DFT results

Zn3SSe2 (P63mc, no. 186), point defect I_Se (site 1 of 2), 8.33% I by DFT-LDA -> calculated widest gap in the density of states around E_F 1.101 eV, calculated HOMO-LUMO gap 0.000 eV
Ge7Si5 (R3, no. 146), point defect V_Si⁰ (site 3 of 5), 24-atom cell by DFT (r2SCAN) -> average outward movement of the atoms coordinating the defect site -0.247 angstrom, displacement d_max of the most displaced host atom 0.281 angstrom
CrSi (P213), (001) surface, 11.4 Å film by DFT (PBEsol) (remark: doubtful) -> calculated band gap 0.00 eV; vs observed: bulk CrSi (P213): band gap = 0 eV (metallic, no gap)
TaW3S8 (Pmm2), neutral W vacancy (site 3 of 3), 24-atom cell, from the pure elements by SevenNet-0 (machine-learned potential) (remark: doubtful: it includes the strain energy of another functional's geometry) -> ΔE_f 4.29 eV
Zn2CaAs2 (P-3m1, no. 164), (10-11) facet, 12.9 Å film by revPBE -> calculated band gap 0.84 eV
δ-gallium monoselenide (P63mc, no. 186), 2D form, 3 layers by vdW-DF2 -> calculated band gap 1.17 eV; vs observed: GaSe (P63mc): band gap = 2.3 eV (film, 3 layers, 77 K, scanning tunnelling spectroscopy)
In2SrBaO5 (Cm, no. 8) by SevenNet-0 (machine-learned potential) -> S-wave velocity of the polycrystalline material 2.621 km/s, Debye temperature from elastic constants 339.8 K
MnTi2B6 (R-3m, no. 166) by r²SCAN+rVV10 -> total magnetic moment per atom 0.34 μ_B/atom